First-principles data

formula; symmetry; case; theory; remark; result; lab value
cadmium metastannate (CdSnO3); P21/m, No. 11; (010) facet, 8.1 Å film; hybrid DFT (HSE06); -; calculated band gap 2.24 eV; bulk CdSnO3 (Pnma): optical gap = 3.0 eV (at an unstated temperature)
ScInAl; P-6m2; (11-20) surface, 13.9 Å film; DFT (r2SCAN); -; work function 4.29 eV; -
1T'-TaTe2; C2/m; Sn substituting for Te (site 1 of 3), 2.78% Sn; r2SCAN+D3(BJ); -; "lattice constant a 14.76 Å; lattice constant b 3.651 Å; lattice constant c 9.409 Å; mean distance from the doped site to its 3 nearest neighbours 2.893 Å; change in volume per atom -0.837 %"; -
PtSn2Se6; C2/m, No. 12; 2D sheet, 1 layer; rVV10; -; electron affinity 4.90 eV; -
ordered Ge0.4Si0.6C; Imm2, No. 44; neutral C-on-Ge antisite defect (C(Ge)) (next to 2 C), 50-atom cell; GFN1-xTB (tight binding); -; density of states within about 0.4 eV of the Fermi level 0.081 states/eV per atom; -
half-Heusler FeTiTe; -; Cl-for-Te substitution (Cl(Te)), 1 in 16; HISS; -; "calculated widest gap near the Fermi level 0.416 eV; net spin moment of the cell 1 μB; largest spin moment on one atom 2.120 μB"; -
ordered Mg0.4Cd0.2Zn0.4S(100); I-4m2, No. 119; 7.8 Å film; DFT (PBEsol); -; ionization potential 6.14 eV; -
Ga4In8Sb5P7; C2, No. 5; -; hybrid DFT (HSE06); -; calculated band gap 0.61 eV; -
SnSi6CGe6; Cm; P substituting for Ge (site 6 of 6), 1 in 18; DFT (PBEsol); -; substitution energy -0.41 eV; -
Al3Nb2(001); C2/m, No. 12; 14.3 Å film; DFT (r2SCAN); -; density of states within about 0.2 eV of the Fermi level 0.669 states/eV per atom; -
Ca2GeP2; Cmc21, No. 36; -; r2SCAN+D3(BJ); -; mean electron effective mass 0.31 electron masses; -
lithium cuprate (Li2CuO2); C2/m, No. 12; S-for-O substitution (S(O)), 1 in 12; SevenNet-l3i5 (machine-learned potential); -; substitution energy 2.36 eV; -
Ni5Cu3In4; P2/m; Ge substituting for In (next to 3 Cu and 7 Ni), 1 in 8; r2SCAN-L; -; density of states within about 0.4 eV of the Fermi level 0.516 states/eV per atom; -
Y2ZnAl; Fm-3m; (110) surface, 7.5 Å film; DFT (PBEsol); -; surface energy 1.22 J/m²; -
NiLaGe3; I4mm, No. 107; Sb-for-Ge substitution (Sb(Ge)) (5-fold site), 1 in 15; DFT (r2SCAN); -; "lattice constant a 4.449 Å; lattice constant c 9.716 Å; mean distance from the doped site to its nearest neighbour 2.476 Å; change in volume per atom 2.300 %"; -
Rh5Ti; Cmmm, No. 65; -; vdW-DF3-opt1; doubtful: it includes the strain energy of another functional's geometry; formation energy -0.42 eV per atom; -